Simulation summary

The (010) surface plane of EuH₂ in Pnma, orthorhombic (5.4 Å thin film) was studied in r²SCAN, where its electron affinity χ equals 1.39 eV. A neutral Ir antisite on the Mg site (next to 2 Ir and 7 Mg) in Mg₆Ir in Cmcm, orthorhombic (42-atom host supercell, Ir-rich regime) was studied in HSE (remark: doubtful: it includes the strain energy of another functional's geometry), where its E_form equals 0.32 eV. Within HSE06+D3(BJ), vanadium substituting for Ga in GaS in R3̄m, rhombohedral (on 1 of 14 sublattice sites) is found to have a computed widest DOS gap near the Fermi level E_F of 1.838 eV, a computed E_LUMO − E_HOMO of 1.838 eV, a total spin magnetic moment of the cell of 2 Bohr magnetons and a largest on-site spin moment of 1.862 Bohr magnetons. Experiment gives GaS (3-layer polytype, R-3m) a band gap of 2.55 eV (film, room-temperature photoluminescence). Within r²SCAN, WRh₂Al in P4/mmm, tetragonal is found to have a length of lattice vector a of 2.821 Å, a cell parameter along the c axis of 6.978 Å, a ρ_calc of 12.46 g cm⁻³, a mean NN distance of 2.607 Å and an average distance from Rh to its 12 nearest neighbors of 2.709 Å.